Simulation summary

rhombohedral Cd$_{2}$O$_{6}$SbY (space group R3, No. 146) | DFT-r2SCAN | volume: 13.2 A^3/atom
monoclinic ordered In$_{0.5}$Ga$_{0.5}$S (space group Cm, No. 8) | DFT (LDA) | volume: 20.6 A^3/atom
monoclinic O$_{5}$Ta$_{2}$ (space group C2/m, No. 12) | DFT-r2SCAN (remark: doubtful: a label or description may not fit the structure that was computed) | volume: 17.5 A^3/atom; vs experiment: O5Ta2 (Pmmm): volume = 12.73 Å³/atom (diffraction)
tetragonal BeSb$_{4}$Si$_{2}$Zn (space group I-4, No. 82) | DFT-r2SCAN | ρ: 4.933 g/cm^3 | nearest-neighbor distance averaged over all atoms: 2.518 Å | a: 5.933 Å | length of lattice vector c: 11.81 Å | average distance from the Sb site to its 4 nearest neighbors: 2.566 Å